With HSE06+D3(BJ), we obtain for As₇P in P1 (remark: doubtful: it includes the strain energy of another functional's geometry) an energy of mixing from P and As in the Cmce structure of 15.42 meV/atom.
With PBEsol+D3(BJ), we obtain for the (110) surface of PbSbO2I in P21/m (11.0 Å film) a theoretical band gap of 2.28 eV. Experimentally, bulk PbSbO2I (alloy, I4/mmm) has a band gap of 2.48 eV (UV/Vis diffuse reflectance).
With mBEEF, we obtain for the (10-10) surface of CsVI3 in P63/mmc (6.9 Å film) (remark: not the ground state) a magnetic moment of 0.60 μB per atom.
With PBEsol, we obtain for K₃MgZn₂As₃O₁₂ in C2 an electron effective mass of 0.50 electron masses.